[r2SCAN] tetragonal Zr4N5 (130) surface (I4/m, #87): surface energy = 1.2 J/m²
[r2SCAN] orthorhombic Fe2NiB (201) surface (Pnma, #62) (remark: perhaps lowered by a distortion): surface energy = 2.5 J/m²
[HSEsol] tetragonal BaCdSbF (P4/nmm, #129): energy of formation = -2.0 eV per atom
[r²SCAN+rVV10] monoclinic Ca3PbTi4O12 (Pm, #6): bulk modulus = 163 GPa
[r2SCAN] tetragonal Ba3NiO5 (I4/mcm, #140): shear modulus = 35 GPa, Young's modulus = 92 GPa
[Meep, on r²SCAN] YHf2Ru3 (P-3m1): contrast of the mask's dense lines = 94.4 %, mask's difference in best focus between two pitches = 6.5 nm
[r2SCAN] tetragonal Yb4OF6 (P42/nmc, #137): bulk modulus = 91 GPa
[r2SCAN] orthorhombic SrY2O4 (Pnma, #62): volume = 15 Å³ per atom [measured: volume 14.58 Å³/atom (diffraction)]